First-principles data

C12H8CdN2O5 (P-1, No. 2); r2SCAN+rVV10; formation energy: -0.4 eV atom⁻¹
ordered Ba0.5Sr0.5In0.5Ga0.5 (Amm2, No. 38); r2SCAN; spectral position of the reflectivity minimum: 650 nm; reflectivity at the bottom of the spectral dip: 46 %
Mg5Rh6As (Immm); r2SCAN; interband ε2 at 3 eV: 11; interband ε2 at 5 eV: 7.0
Cr3P4O14 (P-1, No. 2); r2SCAN+U; hole mass mh at 4° off the b-axis: 22 mₑ
Y7Pd2Pt2 (Imm2); r2SCAN; mean Bader charge on yttrium atoms: 1.44 e; mean Bader charge on palladium atoms: -2.24 e; mean Bader charge on platinum atoms: -2.81 e
Au2CuSc3 (P4/mmm, No. 123); r2SCAN; elastic tensor component C11: 152 GPa; elastic tensor component C12: 84.1 GPa; elastic tensor component C13: 90.0 GPa; elastic tensor component C33: 147 GPa; elastic tensor component C44: 55.3 GPa; elastic tensor component C66: 55.1 GPa
AuSb (Cm, No. 8); r2SCAN; interband ε2 at 0.5 eV: 117; interband ε2 at 0.75 eV: 105; interband ε2 at 1 eV: 102; interband ε2 at 1.25 eV: 68; interband ε2 at 1.5 eV: 49; interband ε2 at 2 eV: 25
Al5Pt3Sr (Cmcm, No. 63); r2SCAN; lightness in the CIE L*a*b* color space: 82; CIE a*: 3; CIE b*: 19; chroma C*: 19
C3F4 (Pbcn, No. 60); r2SCAN+rVV10; average volume per atom: 11 Å^3/atom; vs measured: C3F4 (P21/c): volume = 12.88 Å³/atom (100 K, diffraction)
Mg7Au2Sn (I4/mmm); r2SCAN; width of the hyperbolic region: 0.00 eV; average interband ε₂ between 800 and 2500 nm: 29
Cr5Si3 (I4/mcm); r2SCAN; mean Bader charge on chromium atoms: 0.49 e; mean Bader charge on silicon atoms: -0.82 e
HgPd5P (P4/mmm, No. 123); r2SCAN; worst-axis ρ0λ: 14.8 ×10⁻¹⁶ Ω m²